DFT results

Formula, Space group, System, lab value, Functional, Remark, Result
Ir3Cu2, "R-3m, #166", -, -, hybrid DFT (HSE06), -, density of electronic states g(E) within roughly 0.2 eV on either side of the Fermi level 0.661 states/eV per atom
BaCa2Au2, "I4/mmm, #139", -, -, DFT (r2SCAN), -, density of electronic states g(E) within roughly 0.2 eV on either side of the Fermi level 0.591 states/eV per atom
YNiZn3, P21/m, "(010) surface, 8.0 Å film", -, HSE12s, doubtful: it includes the strain energy of another functional's geometry, surface energy per unit area 1.22 J/m2
Sc4In3N7, "Imm2, #44", "C-for-N substitution (C_N) (site 3 of 7), 1 in 14", -, r²SCAN+D3(BJ), -, ΔE_sub 3.87 eV
monoclinic As2Te3, -, -, "a = 14.4 Å (300 K, on the paper's own axes)", r²SCAN+D3(BJ), -, a-axis lattice constant 14.62 Å; unit cell dimension b 4.014 Å; lattice constant c 9.995 Å
Cd4ZnSeTe4, "I-4m2, #119", "(100) face, 6.7 Å film", -, optPBE-vdW, doubtful: it includes the strain energy of another functional's geometry, surface energy per unit area 0.35 J/m2
Ca2AgGaN, "P2_1/m, #11", "(001) face, 22.1 Å film", -, hybrid DFT (HSE06), -, density of electronic states g(E) within roughly 0.2 eV on either side of the Fermi level 0.239 states/eV per atom
Al3B2P4As, Cm, "(010) surface, 5.3 Å film", -, r²SCAN+D3(BJ), -, surface energy per unit area 1.22 J/m2
LaCoC, P42/mmc, -, -, DFT (r2SCAN), -, a-axis lattice constant 3.646 Å; lattice constant c 7.746 Å
MgGa2SnN4, "Pm, #6", "C-for-N substitution (C_N) (next to 3 Ga and 1 Mg), 1 in 16", -, DFT (r2SCAN), -, calculated widest band gap in the vicinity of the Fermi level 1.008 eV; calculated occupied-unoccupied gap 1.008 eV
Sc3IrRh2Sn3, P-62m, -, -, PET-OMAD-S (machine-learned potential), -, volume 18.4 Å³/atom
W2MoCrC4, "P-62m, #189", -, -, DFT-PBEsol, -, volume 9.8 Å³/atom
Ti4In2CO, "P-3m1, #164", "N-for-C substitution (N_C), 1 in 4", -, rSCAN, -, density of electronic states g(E) within roughly 0.4 eV on either side of the Fermi level 0.552 states/eV per atom
LaScP2, "R-3m, #166", "(10-10) face, 11.5 Å film", -, hybrid DFT (HSE06), -, electron work function 2.96 eV
VWRu, "P4/nmm, #129", "(100) face, 4.5 Å film", -, rev-vdW-DF2, doubtful: it includes the strain energy of another functional's geometry, surface energy per unit area 3.41 J/m2
Hf3Zr3Zn2O2, "Cm, #8", -, -, DFT (r2SCAN), -, transverse wave speed cT in a polycrystalline solid 3.005 km/s; ΘD (elastic) 390.0 K
Hf3V3Ag4, Amm2, -, -, hybrid DFT (HSE06), -, ΔEf 0.08 eV atom⁻¹
Ti3TaC2, "R-3m, #166", "neutral Ti vacancy (V_Ti), 24-atom cell, from the pure elements", -, hybrid DFT (HSE06), doubtful: it includes the strain energy of another functional's geometry, ΔEf 4.33 eV
MgZn3SSe3, "P3m1, #156", "neutral interstitial Li atom (Li_i), 32-atom cell", -, hybrid DFT (HSE06), -, calculated widest band gap in the vicinity of the Fermi level 2.535 eV; calculated occupied-unoccupied gap 0.000 eV
MgRh2, P63/mmc, -, -, PET-OMAD-S (machine-learned potential), -, volume 15.5 Å³/atom
CoPt3Ni2Si6, "P4mm, #99", "Li-for-Ni substitution (Li_Ni) (site 1 of 2), 1 in 8", -, DFT-PBEsol, -, ΔE_sub 1.57 eV
In4GaPAs4, "Cm, #8", -, -, r²SCAN+rVV10, -, average electron effective mass 0.03 m_0
delafossite CuGaO2, R-3m, "Au substituting for Ga, 25% Au", "undoped CuGaO2 (R-3m): band gap = 2.55 eV (powder, optical absorption)", HLE17, -, calculated widest band gap in the vicinity of the Fermi level 0.586 eV; calculated occupied-unoccupied gap 0.586 eV
Fe3Pt2Pd2Ni3, P4mm, "Ag substituting for Pt (next to 8 Ni and 4 Pt), 12.5% Ag", -, DFT (r2SCAN), -, density of electronic states g(E) within roughly 0.4 eV on either side of the Fermi level 0.767 states/eV per atom; spin polarisation near the Fermi level -57.40 %; total magnetic moment per cell 50.53 μB; largest local spin magnetic moment μ_spin 3.185 μB
UO2F2, -, "Se-for-F substitution (Se_F) in a sheet, 1 in 14", -, DFT-PBEsol, -, calculated widest band gap in the vicinity of the Fermi level 1.371 eV; calculated occupied-unoccupied gap 0.260 eV
Co3Zn, "P4/mmm, #123", "(110) face, 5.3 Å film", -, DFT (LDA), doubtful, spin polarisation near the Fermi level -73.84 %
BaHBr2, "Pm, #6", -, -, DFT-PBEsol, -, bulk modulus B0 19 GPa
Sr2CaNbO6, "P2_1/c, #14", "neutral Nb vacancy (V_Nb), 40-atom cell, from the pure elements", -, DFT (r2SCAN), -, ΔEf 11.62 eV
KBr, "R3m, #160", -, KBr (Fm-3m): cohesive energy = 142 kcal/mol (six-coordinate structure), AFQMC, -, atomisation energy per atom 3.081 eV atom⁻¹
HfVF6, "Fm-3m, #225", "Cr-for-vanadium substitution (Cr_V), 1 in 4", -, DFT (r2SCAN), -, ΔE_sub 1.55 eV
LiBaInCl6, "P312, #149", -, -, DFT-PBEsol, -, average electron effective mass 0.66 m_0
MnBi2GeS6, "R3, #146", "Cd-for-Bi substitution (Cd_Bi) (site 1 of 2), 1 in 6", -, AM05, "not the ground state; doubtful: the moment doesn't fit the electron count, so bands are partly filled on this k-mesh", total magnetic moment per cell 10.23 μB; largest local spin magnetic moment μ_spin 3.802 μB